Calculated properties

When AlAs (F-43m) is measured, the volume is 22.67 Å³/atom (diffraction). When zinc-blende AlAs is calculated with PET-OMat-S (machine-learned potential), the mean atomic volume is 23.6 Å3/atom.